{"formula": "monoclinic InO6PdSr2", "sg": "P21/c", "xc": "r²SCAN", "ratio of bulk to shear moduli (K/G)": 2.57, "longitudinal sound velocity vL [km s⁻¹]": 5.99, "shear wave velocity [km s⁻¹]": 3.03, "average elastic wave velocity vm [km s⁻¹]": 3.40, "θD [K]": 429, "amorphous limit of the lattice thermal conductivity [W m⁻¹ K⁻¹]": 1.2}
{"formula": "tetragonal CuPt6Rh", "sg": "P4/mmm", "xc": "r²SCAN", "remark": "metallic, and in good metals electrons carry most of the heat", "ratio of bulk to shear moduli (K/G)": 2.94, "longitudinal sound velocity vL [km s⁻¹]": 4.41, "shear wave velocity [km s⁻¹]": 2.14, "average elastic wave velocity vm [km s⁻¹]": 2.40, "θD [K]": 292, "amorphous limit of the lattice thermal conductivity [W m⁻¹ K⁻¹]": 0.80}
{"formula": "tetragonal MgSr8", "sg": "I4/mmm", "xc": "r²SCAN", "remark": "metallic, and in good metals electrons carry most of the heat", "ratio of bulk to shear moduli (K/G)": 1.72, "longitudinal sound velocity vL [km s⁻¹]": 2.98, "shear wave velocity [km s⁻¹]": 1.71, "average elastic wave velocity vm [km s⁻¹]": 1.90, "θD [K]": 151, "amorphous limit of the lattice thermal conductivity [W m⁻¹ K⁻¹]": 0.26}
{"formula": "tetragonal B2GeMg2Rh5", "sg": "P4/mbm", "xc": "r²SCAN", "remark": "metallic, and in good metals electrons carry most of the heat", "ratio of bulk to shear moduli (K/G)": 2.10, "longitudinal sound velocity vL [km s⁻¹]": 6.28, "shear wave velocity [km s⁻¹]": 3.39, "average elastic wave velocity vm [km s⁻¹]": 3.78, "θD [K]": 483, "amorphous limit of the lattice thermal conductivity [W m⁻¹ K⁻¹]": 1.3}
{"formula": "monoclinic barium triflate (BaC2S2O6F6)", "sg": "C2/c", "xc": "r2SCAN+rVV10", "ratio of bulk to shear moduli (K/G)": 1.58, "longitudinal sound velocity vL [km s⁻¹]": 3.11, "shear wave velocity [km s⁻¹]": 1.82, "average elastic wave velocity vm [km s⁻¹]": 2.02, "θD [K]": 252, "amorphous limit of the lattice thermal conductivity [W m⁻¹ K⁻¹]": 0.66}
{"formula": "tetragonal Ca5Mg4Rh4", "sg": "I4/m", "xc": "r²SCAN", "remark": "metallic, and in good metals electrons carry most of the heat", "ratio of bulk to shear moduli (K/G)": 2.19, "longitudinal sound velocity vL [km s⁻¹]": 4.62, "shear wave velocity [km s⁻¹]": 2.46, "average elastic wave velocity vm [km s⁻¹]": 2.75, "θD [K]": 291, "amorphous limit of the lattice thermal conductivity [W m⁻¹ K⁻¹]": 0.67}
{"formula": "rhombohedral Ni2SrZn", "sg": "R-3m", "xc": "r²SCAN", "remark": "metallic, and in good metals electrons carry most of the heat", "ratio of bulk to shear moduli (K/G)": 2.23, "longitudinal sound velocity vL [km s⁻¹]": 4.38, "shear wave velocity [km s⁻¹]": 2.32, "average elastic wave velocity vm [km s⁻¹]": 2.59, "θD [K]": 288, "amorphous limit of the lattice thermal conductivity [W m⁻¹ K⁻¹]": 0.70}
{"formula": "orthorhombic BiCa5", "sg": "Cmmm", "xc": "r²SCAN", "remark": "metallic, and in good metals electrons carry most of the heat", "ratio of bulk to shear moduli (K/G)": 1.47, "longitudinal sound velocity vL [km s⁻¹]": 3.75, "shear wave velocity [km s⁻¹]": 2.24, "average elastic wave velocity vm [km s⁻¹]": 2.48, "θD [K]": 223, "amorphous limit of the lattice thermal conductivity [W m⁻¹ K⁻¹]": 0.42}
{"formula": "TaMoO4", "sg": "I41md", "xc": "r2SCAN+U", "ratio of bulk to shear moduli (K/G)": 2.58, "longitudinal sound velocity vL [km s⁻¹]": 6.73, "shear wave velocity [km s⁻¹]": 3.40, "average elastic wave velocity vm [km s⁻¹]": 3.81, "θD [K]": 500, "amorphous limit of the lattice thermal conductivity [W m⁻¹ K⁻¹]": 1.5}
{"formula": "rhombohedral Cr3InMg2S8", "sg": "R-3m", "xc": "r²SCAN", "ratio of bulk to shear moduli (K/G)": 2.41, "longitudinal sound velocity vL [km s⁻¹]": 6.08, "shear wave velocity [km s⁻¹]": 3.14, "average elastic wave velocity vm [km s⁻¹]": 3.52, "θD [K]": 388, "amorphous limit of the lattice thermal conductivity [W m⁻¹ K⁻¹]": 0.94}
{"formula": "tetragonal zinc selenide (ZnSe)", "sg": "P42/mnm", "xc": "r²SCAN", "ratio of bulk to shear moduli (K/G)": 5.34, "longitudinal sound velocity vL [km s⁻¹]": 3.79, "shear wave velocity [km s⁻¹]": 1.47, "average elastic wave velocity vm [km s⁻¹]": 1.66, "θD [K]": 172, "amorphous limit of the lattice thermal conductivity [W m⁻¹ K⁻¹]": 0.45, "expt.": "ZnSe (F-43m): longitudinal speed of sound 4.58 km/s, transverse speed of sound 2.46 km/s, Debye temperature 278.5 K (from elastic constants, ultrasonic elastic constants at low temperature)"}
{"formula": "monoclinic AsBi2In2Sr2", "sg": "C2/m", "xc": "r2SCAN+rVV10", "remark": "metallic, and in good metals electrons carry most of the heat", "ratio of bulk to shear moduli (K/G)": 2.07, "longitudinal sound velocity vL [km s⁻¹]": 2.97, "shear wave velocity [km s⁻¹]": 1.61, "average elastic wave velocity vm [km s⁻¹]": 1.80, "θD [K]": 170, "amorphous limit of the lattice thermal conductivity [W m⁻¹ K⁻¹]": 0.35}